rock-salt LaSb by DFT (PBEsol) → cell volume per atom 33.6 Å^3/atom [observed: volume 34.17 Å³/atom (diffraction)]
orthorhombic Mn1 Ni3 in Pmmm by DFT (PBE) → cell volume per atom 11.5 Å^3/atom [observed: Mn1 Ni3 (Pm-3m): volume 11.60 Å³/atom (diffraction)]
trigonal Mo1 S1 Se1 in P-3m1 by GFN1-xTB (tight binding) (remark: doubtful: it relaxed to a cell whose proportions differ from the given one's by over 8%) → cell volume per atom 19.0 Å^3/atom
monoclinic In1 N4 Sc2 Y1 in P2/m by PET-OMAD-S (machine-learned potential) → cell volume per atom 12.3 Å^3/atom
rhombohedral Ge3 Ru4 Sn1 in R3, +0.8% biaxial strain in the (0001) plane by DFT (PBEsol) → cell volume per atom 15.0 Å^3/atom
ZrSiC2 in P3m1 by DFT (r2SCAN) → cell volume per atom 13.3 Å^3/atom
trigonal Re1 S2 Se2 Sn1 in P3m1, at 1.5 GPa by PBE+D3(BJ) → cell volume per atom 20.3 Å^3/atom
orthorhombic Ca2 O6 Ti1 Zr1 in Amm2 by PET-OMAD-S+D3(BJ) (machine-learned potential) → cell volume per atom 12.6 Å^3/atom
rhombohedral Cu1 Ga1 O1 Se1 in R3m by DFT (PBEsol) → cell volume per atom 16.1 Å^3/atom
orthorhombic As1 F1 Sn2 in Pmn21, at 1 GPa by DFT-LDA → cell volume per atom 22.8 Å^3/atom
WMoO6 in P4/mmm, at 5 GPa by DFT-LDA → cell volume per atom 13.2 Å^3/atom
GeSnSSe in P4/mmm by DFT (PBE) → cell volume per atom 24.0 Å^3/atom
trigonal Mo1 N2 W1 in P3m1, +3% biaxial strain in the (10-10) plane by PET-OMAD-S (machine-learned potential) → cell volume per atom 11.8 Å^3/atom
δ-WN in P-6m2 by DFT-LDA → cell volume per atom 9.9 Å^3/atom [observed: volume 10.23 Å³/atom (diffraction)]
tetragonal Cu1 Ga5 S8 in P-42m by PET-OMat-S+D3(BJ) (machine-learned potential) → cell volume per atom 20.2 Å^3/atom
monoclinic Ge1 Si7 in Cm, at 0.5 GPa by GFN1-xTB (tight binding) → cell volume per atom 22.1 Å^3/atom
cubic Hf1 O4 Ti1 in F-43m by DFT (PBE) → cell volume per atom 27.8 Å^3/atom
tetragonal As1 In2 P1 in P-4m2 by MACE-MPA-0+D3(BJ) (machine-learned potential) → cell volume per atom 27.2 Å^3/atom
Fe6PtNi in P4/mmm by DFT (PBE) → cell volume per atom 12.4 Å^3/atom
W3Mo5N8 in P-6m2, at 20 GPa by DFT (PBEsol) → cell volume per atom 9.5 Å^3/atom
trigonal C1 Ge1 Pb1 in P3m1 by PET-OMat-S (machine-learned potential) → cell volume per atom 20.5 Å^3/atom
BaSr2Sn3O9 in P4/mmm, -0.8% biaxial strain in the (001) plane by rigid-ion Morse (force field) → cell volume per atom 13.5 Å^3/atom
Zn6SSe4Te in P3m1 by MACE-MPA-0 (machine-learned potential) → cell volume per atom 24.1 Å^3/atom
trigonal Ba3 Mn5 O14 Sr2 in P-3m1 by PBE+U → cell volume per atom 14.3 Å^3/atom
CsCl-type PdLi in Pm-3m by PET-OMAD-S (machine-learned potential) → cell volume per atom 12.7 Å^3/atom [observed: volume 13.31 Å³/atom (diffraction)]
orthorhombic Cu1 K1 S3 Zr1 in Cmcm, +2% biaxial strain in the (100) plane by CHGNet 0.3.0 (machine-learned potential) → cell volume per atom 22.7 Å^3/atom
hexagonal S2 W1 in P63/mmc by rev-vdW-DF2 → cell volume per atom 17.9 Å^3/atom [observed: volume 17.68 Å³/atom (diffraction)]
GeSb2Se4 in I-4m2, at 2 GPa by DFT (PBEsol) → cell volume per atom 24.6 Å^3/atom
fluorite-type NiSi2, +2% biaxial strain in the (110) plane by MACE-MPA-0 (machine-learned potential) → cell volume per atom 13.7 Å^3/atom [observed: unstrained NiSi2 (Fm-3m): volume 13.17 Å³/atom (diffraction)]
tetragonal Sc2 Si1 Zn1 in P4/mmm by DFT (PBEsol) → cell volume per atom 17.6 Å^3/atom
monoclinic Ir1 Mo1 Se2 Te2 in P2/m by MACE-MPA-0 (machine-learned potential) → cell volume per atom 22.1 Å^3/atom
trigonal Cd3 S1 Se1 Te1 in P3m1, +3% biaxial strain in the (0001) plane by PET-OMat-S (machine-learned potential) → cell volume per atom 31.8 Å^3/atom